Computed values

| compound | space group | system | experiment | method | remark | calculated smallest direct gap [eV] |
|---|---|---|---|---|---|---|
| InPS4 | I-4, tetragonal | - | band gap = 3.44 eV | PBEsol | - | 2.227 |
| BaSnZr2O6 | P4/mmm | - | - | revTPSS | - | 3.149 |
| ditantalum pentoxide | Cm, monoclinic | +3% shear strain between [100] and [010] | unstrained Ta2O5 (Amm2): band gap = 4.0 eV (powder, diffuse reflectance) | PBEsol | - | 3.119 |
| Ba2ZrTiO6 | P4/mmm, tetragonal | - | - | revPBE | - | 2.328 |
| W3MoS8 | P-6m2, hexagonal | -1.5% biaxial strain in the (0001) plane | Mo0.25W0.75S2 (alloy, P63/mmc): band gap = 2.27 eV (1 layer, 300 K, scanning tunnelling spectroscopy) | PBE0@PBE | - | 3.097 |
| HgZnSe2 | P3m1, trigonal | on the lattice of HgZnS2 | - | PBEsol+U | doubtful: the gap is so narrow that the bands may be crossed or inverted | 0.094 |
| K2TaNbO6 | R3m, rhombohedral | -3% biaxial strain in the (11-20) plane | - | LAK | - | 2.721 |
| In3GaP3Sb | Pmm2 | - | - | HSE06 | - | 0.614 |
| SnSi2O6 | C2 | at 6 GPa | - | HSE06@PBE | - | 5.545 |
| Sc4Se3Te3 | P2/m, monoclinic | - | - | PBE+D3(BJ) | - | 0.436 |
| indium orthoarsenate | P3121, trigonal | +2.4% biaxial strain in the (0001) plane | - | LDA | - | 2.333 |
| AlB3N4 | Imm2 | at 4.5 GPa | - | rev-vdW-DF2 | - | 2.522 |
| Y2Si2O7 | P21/m | - | - | RPBE | - | 5.534 |
| MgCdSn2O6 | R3, rhombohedral | +4.5% uniaxial strain along [0001] | - | r2SCAN+rVV10 | - | 2.395 |
| InGaSeTe | Cm, monoclinic | - | - | HSE06@PBE | - | 0.657 |
| ScAlN2 | P3m1 | +3% biaxial strain in the (0001) plane, other dimensions held | - | HSE06 | - | 4.019 |
| MgCdPb2O4 | Pm | - | - | mBJ | - | 2.960 |
| RbAgIn2Br8 | P-1, triclinic | at 1 GPa | - | PBEsol | - | 0.791 |
| BiInBr6 | - | 2D slab, +2.4% biaxial strain in its plane | - | HSE06 | - | 4.107 |
| Li2HOI | Pnma, orthorhombic | - | - | PBE | - | 4.380 |
| SnSi4C5 | I-4m2, tetragonal | -1.5% biaxial strain in the (100) plane | - | PBEsol | - | 0.909 |
| InScSTe2 | - | sheet | - | LDA | - | 1.118 |
| RbAu3Se2 | P-3m1, trigonal | +0.75% uniaxial strain along [0001] | - | WC | - | 1.562 |
| hafnium(IV) silicate | Cmmm, orthorhombic | - | - | RPBE+U | - | 1.855 |